DFT results

Q: What does DFT-r2SCAN give for BeMoO4 (Pm-3n)?
A: The enthalpy of formation is -2.35 eV atom⁻¹.

Task: estimate the r²SCAN+rVV10 result for NaSn6Ge24MoTe32 (R3m).
Answer: calculated density 6.12 g/cc, energy above the convex hull of competing phases 59 meV/atom, atomisation energy per atom 3.30 eV atom⁻¹ and total density of states (TDOS) at EF 0.00 per eV per atom

Q: What does DFT-r2SCAN give for the PdTiSi (001) surface (Pnma)?
A: The specific surface energy is 2.24 J m-2.

Q: What does r²SCAN+rVV10 give for InBiO2F2 (P2/c)?
A: The enthalpy of formation is -2.17 eV atom⁻¹.

Q: What does r²SCAN, Reuss's bound at 300 K give for Be2BPN4 (I-4)?
A: The r2SCAN-calculated K_Reuss at 300 K is 263.4 GPa.

Task: estimate the DFT-r2SCAN result for Al5CuTi2 (P4/mmm).
Answer: mean atomic volume 14.9 Å³ per atom

Q: What does DFT-r2SCAN give for the PdW2 (001) surface (C2/m)?
A: The WF is 4.28 eV.

Task: estimate the DFT-r2SCAN result for Al4BiAg3O12 (Im-3).
Answer: net spin moment 0.00 μB per atom

Q: What does DFT-r2SCAN give for SnPt5Sb (P4/mmm)?
A: The shear elastic modulus is 44 GPa and the modulus of elasticity is 123 GPa.

Task: estimate the DFT-r2SCAN result for Ti9N10 (P-4).
Answer: mean atomic volume 9.9 Å³ per atom

Task: estimate the DFT-r2SCAN result for GdSiBO5 (P21/c).
Answer: shear elastic modulus 84 GPa and modulus of elasticity 213 GPa

Q: What does DFT-r2SCAN give for Ba23PbSb8B8O24 (P3m1)?
A: The shear elastic modulus is 25 GPa and the modulus of elasticity is 65 GPa.

Q: What does DFT-HSE06 give for AgAu2Al3O6 (C2/m)?
A: The theoretical smallest direct gap is 2.23 eV.

Task: estimate the r²SCAN+rVV10 result for Zr6TaIn3C6Bi2 (P3m1).
Answer: net spin moment 0.00 μB per atom

Q: What does DFT-HSE06 give for Ga2SiS2 (P-3m1)?
A: The theoretical bandgap is 1.75 eV.

Q: What does DFT-r2SCAN give for ZnMgAs4 (P2221)?
A: The net spin moment is 0.00 μB per atom.

Task: estimate the DFT-HSE06 result for Na2SiO3 (Cmc21).
Answer: theoretical smallest direct gap 5.99 eV, calculated density 2.62 g/cc and energy above the convex hull of competing phases -46 meV/atom
As measured, it has a density of 2.614 g/cm³.

Q: What does DFT-r2SCAN give for Al2Be7C2N4 (R-3c)?
A: The mean atomic volume is 7.8 Å³ per atom.

Task: estimate the the study of adsorption in the RPA (on RPBE's orbitals and structures) result for the Ti4Zn2N3 (0001) surface (P-3m1) (sites: 2).
Answer: RPA site-preference energy of CO (top minus best other site) -0.31 eV

Task: estimate the DFT-r2SCAN result for ScNbFeAl3 (Cm).
Answer: enthalpy of formation -0.41 eV atom⁻¹

Q: What does r²SCAN+U give for V8Hf3RaO24 (P-1)?
A: The shear elastic modulus is 38 GPa and the modulus of elasticity is 92 GPa.

Task: estimate the DFT-r2SCAN result for pyrite-type MgF2.
Answer: enthalpy of formation -3.78 eV atom⁻¹
Experiment gives MgF2 (P42/mnm) a formation enthalpy of -1124 kJ/mol (298 K, experimental value from the JANAF tables).

Task: estimate the DFT-r2SCAN result for PbIn3AuLi (Cmcm).
Answer: net spin moment 0.00 μB per atom

Q: What does r²SCAN+rVV10 give for Zr2Si2Te3S4 (P-1)?
A: The enthalpy of formation is -0.99 eV atom⁻¹.

Task: estimate the DFT-r2SCAN result for NbO2 (P21/c).
Answer: calculated density 6.37 g/cc, atomisation energy per atom 6.78 eV atom⁻¹ and total density of states (TDOS) at EF 0.073 per eV per atom
Measurements on NbO2 (tetragonal, I41/a) find a density of 5.9 g/cm³ (theoretical density) and a cohesive energy of 6.9272 eV per atom (0 K).

Q: What does r²SCAN+rVV10 give for Al2ZnSiN4 (Pmn21)?
A: The net spin moment is 0.00 μB per atom.

Task: estimate the r²SCAN+rVV10 result for Sc2SiTe (R-3m).
Answer: enthalpy of formation -1.09 eV atom⁻¹

Q: What does DFT-r2SCAN give for Pt3CaO4 (Pm-3n)?
A: The shear elastic modulus is 60 GPa and the modulus of elasticity is 164 GPa.

Task: estimate the r²SCAN+rVV10 result for NbCrSe5 (P21/m).
Answer: mean atomic volume 21.6 Å³ per atom

Task: estimate the DFT-r2SCAN result for the Mo4W2LiNa3Se8 (001) surface (P-1).
Answer: specific surface energy 0.44 J m-2

Q: What does DFT-HSE06 give for Ba7Si21N32 (Pm)?
A: The theoretical bandgap is 2.75 eV.

Q: What does DFT-r2SCAN give for W2HgSeS3 (P2/m)?
A: The incompressibility is 39 GPa.